Formula	Symmetry	Case	experimental value	Method	Remark	Result
tetragonal CrPt2Cd	P4/mmm, no. 123	-	-	HSE06	-	density of electronic states g(E) within roughly 0.4 eV on either side of the Fermi level 0.510 states/eV per atom; largest single-site spin moment (m_max) 3.376 μB
hexagonal Fe3Ge	-	-1.2% biaxial strain parallel to (0001)	unstrained Fe3Ge (hexagonal, P63/mmc): saturation moment per atom = 1.5 μB	PBEsol	-	magnetic moment 1.53 μ_B/atom
Sc4ZrO	C2/c	+1.5% uniaxial strain along [100]	-	vdW-DF2	-	density of electronic states g(E) within roughly 0.4 eV on either side of the Fermi level 1.216 states/eV per atom
orthorhombic SrCuInS3	Cmcm, no. 63	-1.5% axial strain along [001] at fixed cross-section	-	MACE-MPA-0+D3(BJ) (machine-learned potential)	-	E_strain 1.490 meV atom⁻¹; uniaxial stress σ (positive in tension) -1.621 GPa
tetrabasic lead sulfate (Pb5SO8)	-	-1% biaxial strain parallel to (001)	-	HSE06	-	calculated band-gap energy 3.32 eV
SrPd5Ga2	Immm	+2.4% biaxial strain in the (100) plane	-	r2SCAN	-	lattice parameter a 3.880 angstrom; b-axis lattice constant 7.247 angstrom; lattice constant c 10.38 angstrom; density ρ 8.642 g/cm³; average nearest-neighbor distance 2.594 angstrom; d_min(Sr–first shell) 3.314 angstrom
cubic MnCuCoAl	F-43m, no. 216	-	-	HSE06	-	c44 114.9 GPa; largest single-site spin moment (m_max) 4.135 μB; Hill-averaged Poisson ratio 0.239; longitudinal acoustic velocity (polycrystalline average) 5.779 km s⁻¹; transverse acoustic velocity vT in polycrystalline form 3.385 km s⁻¹; elastic Debye temperature θD 472.0 K
ScAu2Zn	Fm-3m	-	-	r2SCAN	-	V/N 17.5 A^3/atom
hexagonal Ga2CuAgO4	P-6m2, no. 187	-	-	evGW0@r2SCAN	-	calculated Eg (direct) 2.692 eV
rhombohedral In3Se4	R-3m, no. 166	P = 1 GPa	-	rVV10	-	V/N 25.8 A^3/atom
rhombohedral Pb3Cd2Se5	R-3m, no. 166	+2% [11-20] uniaxial strain	-	r2SCAN	-	harmonic mean of the directional hole effective masses 0.288 m₀; E_strain 1.820 meV atom⁻¹; uniaxial stress σ (positive in tension) 1.140 GPa
Ca2HfSe4	P21/m	-	-	PET-OMat-S (machine-learned potential)	-	V/N 29.1 A^3/atom
monoclinic C4H10N12O8	C2/c, no. 15	P = 3 GPa	C4H10N12O8 (C2/c) at ambient pressure: volume = 10.27 Å³/atom (296 K, diffraction)	PET-OMat-S+D3(BJ) (machine-learned potential)	doubtful: it relaxed to a cell whose proportions differ from the given one's by over 8%	V/N 8.8 A^3/atom
tetragonal Ni2AgPb	P4/mmm, no. 123	-	-	PBEsol	-	density of electronic states g(E) within roughly 0.4 eV on either side of the Fermi level 0.613 states/eV per atom; Γ-point frequency of the computational cell's topmost phonon branch 198.8 cm-1; energy relative to the I4/mmm phase 32.56 meV atom⁻¹
tetragonal TiNi6Bi	P4/mmm, no. 123	-	-	MACE-MPA-0 (machine-learned potential)	-	formation energy -0.16 eV/atom
A15 Mo3Ge	Pm-3n, no. 223	P = 3 GPa	Mo3Ge (cubic, Pm-3n) at ambient pressure: density = 9.7 g/cm³; Mo3Ge (β-W type, Pm-3n) at ambient pressure: a = 4.932 Å	r2SCAN	-	lattice parameter a 4.922 angstrom; density ρ 10.04 g/cm³; average nearest-neighbor distance 2.533 angstrom; d_min(Ge–first shell) 2.751 angstrom; maximum first-shell Ge–neighbour separation r_max 2.751 angstrom; relative change in volume ΔV/V0 -1.149 %
rhombohedral NaCdBr3	R-3, no. 148	-	-	PBEsol	-	V/N 28.7 A^3/atom
hexagonal Sb2O3	P63mc, no. 186	P = 8 GPa	-	PBEsol	-	harmonic mean of the directional hole effective masses 0.732 m₀
orthorhombic K2PdSe2	Cmc21, no. 36	-	-	LDA	-	electron band mass 0.59 m₀
HfMo7	P4/mmm	-	-	MS0	-	density of electronic states g(E) within roughly 0.2 eV on either side of the Fermi level 0.507 states/eV per atom
rhombohedral In	R-3m, no. 166	-	In (A6, I4/mmm): density = 7.31 g/cm³ (298 K)	r2SCAN	-	density ρ 7.236 g/cm³; average nearest-neighbor distance 3.322 angstrom; lattice parameter a 3.353 angstrom; lattice constant c 24.35 angstrom; ⟨d⟩ from the In site to its 12 NNs 3.340 angstrom
hexagonal FeS	P63/mmc, no. 194	-	FeS (α, P-62c): formation enthalpy = -95.06 kJ/mol, or -0.4926 eV/atom (298.15 K)	RPA@PBEsol	doubtful: it includes the strain energy of another functional's geometry	formation energy -0.31 eV/atom
trigonal ordered Hf0.25Zr0.75Zn2	P3m1, no. 156	-	-	LDA	-	density of electronic states g(E) within roughly 0.4 eV on either side of the Fermi level 0.939 states/eV per atom
trigonal BaIrPtO6	P312, no. 149	-0.5% biaxial strain parallel to (0001)	-	M06-SX	-	calculated band-gap energy 1.45 eV